Calculated properties

In2GaAlP4 in R3m was studied in PET-OMAD-S+D3(BJ) (machine-learned potential), where its atomic volume equals 22.2 Å3/atom.
Within PET-OMAD-S (machine-learned potential), MoTi4Si3 in Cmmm, #65 (at 6 GPa) is found to have an atomic volume of 14.0 Å3/atom.
Au6PdV in C2/m, #12 was studied in DFT-PBEsol, where its net magnetization equals 0.30 μB per atom.
Ti3TaZn2C2 in P3m1 was studied in DFT (LDA) (remark: doubtful: it includes the strain energy of another functional's geometry), where its formation energy equals -0.54 eV/atom.
Within MACE-MPA-0 (machine-learned potential), SnIn2GeTe4 in P-1, #2 (P-1 order) is found to have an arithmetic mean of the Voigt and Reuss shear moduli of 17.46 GPa, a Young's modulus (Voigt–Reuss–Hill average) of 45.64 GPa, a highest Gamma-point phonon wavenumber of the calculated cell of 121.9 cm⁻¹, an energy per atom referenced to the P2/m atomic arrangement of -0.255 meV atom⁻¹, a Poisson's ratio νH in the Hill approximation of 0.307 and an isotropic aggregate VP of 3.143 km/s.
HRhS2 in Pmn2_1, #31 (-0.8% biaxial strain in the (010) plane) was studied in HSE06+D3, where its atomic volume equals 15.7 Å3/atom.
PtU in Cmcm, #63 (+3.6% biaxial strain in the (001) plane) was studied in DFT-PBEsol, where its lattice strain Δd/d0 of the (001) planes equals -5.333 %.
GeP4S7 in P-3m1, #164 was studied in hybrid DFT (HSE06), where its calculated band gap equals 0.53 eV.
Within DFT-PBEsol, Sr3Zn in P4/mmm (+3% biaxial strain in the (001) plane) is found to have a calculated band gap of 0.00 eV.
In experiments on CO2 (Pa-3), the Poisson's ratio is 0.26 (80 K). Within vdW-DF-cx, carbon dioxide in P4_2/mnm, #136 is found to have a C33 of 7.17 GPa, a C44 of 5.10 GPa and a Poisson's ratio νH in the Hill approximation of 0.283.
Within PET-MAD-S 1.6 (machine-learned potential), double perovskite NbCoSr2O6 in Fm-3m, #225 (remark: without LO-TO splitting) is found to have a highest optical phonon frequency at Γ of 824 cm⁻¹.
Within TASK, manganese aluminum boride MAB phase (-1.2% biaxial strain in the (001) plane) is found to have a net magnetization of 0.93 μB per atom.
Within hybrid DFT (HSE06), YbRbS2 in P6_3/mmc, #194 (remark: doubtful: two programs disagree under PBEsol; 4f levels left out) is found to have a calculated band gap of 3.36 eV.
CdTa3N in Cmcm, #63 was studied in r²SCAN+SOC, where its DOS within ~0.2 eV of EF equals 0.295 states/eV per atom.
LiSbS in P21/m was studied in vdW-DF2, where its lowest Γ-point phonon frequency excluding acoustic modes (imaginary reported as negative) equals 44.11 cm⁻¹.
Within DFT-PBEsol, ZrTiCN in R3m, #160 (-0.8% uniaxial strain along [1-100]) is found to have an atomic volume of 10.9 Å3/atom.
Within BLYP, InNi2MnN in P4/mmm, #123 (remark: doubtful: the run may have ended in a false, metastable or unconverged electronic or spin state) is found to have a DOS within ~0.2 eV of EF of 0.592 states/eV per atom, a spin polarization around the Fermi energy of 37.25 % and a largest local magnetic moment (spin contribution) of 1.373 μB.
Within DFT (r2SCAN), BiAu2AgSr4 in R-3m, #166 is found to have a mass density of 7.057 g/cm^3, an average nearest-neighbour interatomic distance of 3.262 Å, an a-axis lattice constant of 5.389 Å, a cell parameter along the c axis of 29.79 Å and an average Sr-site bond length (14 nearest neighbors) of 3.683 Å.
Within SG4, C10F8 in P21/c is found to have a calculated band gap of 3.04 eV.
Pt4Hf2Mg2SbAs3 in C2, #5 was studied in DFT (LDA) (remark: doubtful: it includes the strain energy of another functional's geometry), where its formation energy equals -0.78 eV/atom.
Within DFT (r2SCAN), CoCr in Pnma, #62 (at 5 GPa) is found to have a calculated band gap of 0.00 eV.
Within DFT (r2SCAN), ZnAuCdPd2 in Cmcm, #63 is found to have a formation energy of -0.44 eV/atom.
Within DFT (r2SCAN), Ni3Sn4 in C2/m is found to have a DOS within ~0.2 eV of EF of 0.397 states/eV per atom.
Within HISS, MgCdTe2 in P4/mmm is found to have a compression modulus of 54 GPa.